{"compound": "VCuRb2S4", "space_group": "Fddd", "system": "using the r2SCAN-rVV10 relaxed structure", "method": "G0W0 from HSE06", "calculated energy band gap [eV]": 2.7}
{"compound": "spinel Sc2ZnS4", "system": "structure from r2SCAN relaxation", "method": "HISS", "calculated energy band gap [eV]": 2.1, "observed": "band gap 2.07 eV (powder, diffuse reflectance)"}
{"compound": "wurtzite MgTe", "system": "using the r2SCAN-rVV10 relaxed structure", "method": "G0W0 from PBE", "calculated energy band gap [eV]": 3.8, "observed": "band gap 3.49 eV (β, wurtzite, direct)"}
{"compound": "1T-SnSe2", "space_group": "P-3m1", "method": "DFT (PBE)", "calculated energy band gap [eV]": 0.7, "observed": "band gap 1.0 eV (n-type)"}
{"compound": "iridarsenite (IrAs2)", "space_group": "P21/c", "system": "structure from r2SCAN relaxation", "method": "an optimally tuned hybrid with spin-orbit coupling", "calculated energy band gap [eV]": 1.1, "observed": "optical gap 1.0 eV (298 K, approximate)"}
{"compound": "KAg2SbS4", "space_group": "I-42m", "method": "rev-vdW-DF2", "calculated energy band gap [eV]": 0.1}
{"compound": "chalcopyrite FeAgSe2", "method": "revTPSS", "calculated energy band gap [eV]": 0.3, "observed": "band gap 0.23 eV (chalcopyrite)"}
{"compound": "Cd3Cs2Te4", "space_group": "Ibam", "method": "DFT (PBE)", "calculated energy band gap [eV]": 1.6, "observed": "band gap 2.45 eV (single crystal, direct, undoped)"}
{"compound": "rutile SnO2", "system": "structure from r2SCAN relaxation", "method": "QSGW", "calculated energy band gap [eV]": 4.6, "observed": "band gap 3.5 eV (rutile)"}
{"compound": "Sr2Bi2O5", "space_group": "Pnma", "system": "on the r2SCAN structure", "method": "G0W0 from r²SCAN, plus r²SCAN's shift by spin-orbit coupling", "calculated energy band gap [eV]": 3.9}
{"compound": "chalcopyrite GaLiTe2", "method": "HSE06, corrected for spin-orbit coupling", "calculated energy band gap [eV]": 2.2, "observed": "band gap 2.41 eV"}
{"compound": "V4GaS8", "space_group": "F-43m", "method": "DFT-LDA", "calculated energy band gap [eV]": 0.0, "observed": "band gap 0.2 eV (single crystal, 300 K, extrapolation of the optical conductivity edge)"}
{"compound": "BaNd2CuO5", "space_group": "P4/mbm", "method": "r²SCAN+rVV10", "remark": "4f levels left out", "calculated energy band gap [eV]": 1.6}
{"compound": "CoP3", "space_group": "Im-3", "system": "on the r2SCAN structure", "method": "HSE06 hybrid DFT", "calculated energy band gap [eV]": 0.2, "observed": "band gap 0.43 eV (skutterudite, 298 K)"}
{"compound": "Cs2AgF4", "space_group": "Cmce", "system": "on the r2SCAN structure", "method": "B3LYP", "calculated energy band gap [eV]": 2.5, "observed": "Cs2AgF4 (phase not stated): optical gap 2.2 eV (optical absorption)"}
{"compound": "lacunar spinel V4GaSe8", "space_group": "F-43m", "method": "PBE+U", "calculated energy band gap [eV]": 0.3, "observed": "band gap 0.17 eV (cubic lacunar spinel, single crystal, 300 K, infrared reflectivity)"}
{"compound": "Ba6Al4B14O33", "space_group": "P-1", "system": "structure from r2SCAN relaxation", "method": "TASK", "calculated energy band gap [eV]": 7.3}
{"compound": "Ga3Ce3Ge2O10S3", "space_group": "P-62c", "method": "r2SCAN meta-GGA", "calculated energy band gap [eV]": 0.8}
{"compound": "CoFe2O4", "space_group": "Imma", "method": "PBE0", "calculated energy band gap [eV]": 2.8}
{"compound": "rock-salt EuSe", "space_group": "Fm-3m", "method": "vdW-DF-cx", "calculated energy band gap [eV]": 0.0, "observed": "optical gap 1.8 eV (fcc, 4f to 5d t2g gap)"}
{"compound": "CsDyCdSe3", "space_group": "Cmcm", "system": "on the r2SCAN+rVV10 structure", "method": "an optimally tuned hybrid", "remark": "4f levels left out", "calculated energy band gap [eV]": 3.8, "observed": "band gap 2.51 eV (single crystal, (001) face)"}
{"compound": "monoclinic GaTlSe2", "system": "using the r2SCAN-rVV10 relaxed structure", "method": "G0W0 from HSE06", "calculated energy band gap [eV]": 2.4, "observed": "band gap 1.95 eV (monoclinic, indirect)"}
{"compound": "alpha-Sn", "method": "SCAN", "calculated energy band gap [eV]": 0.0, "observed": "band gap 0.0 eV (α (gray tin), zero-gap)"}
{"compound": "natalyite (VNaSi2O6)", "method": "PBE+U", "calculated energy band gap [eV]": 1.9}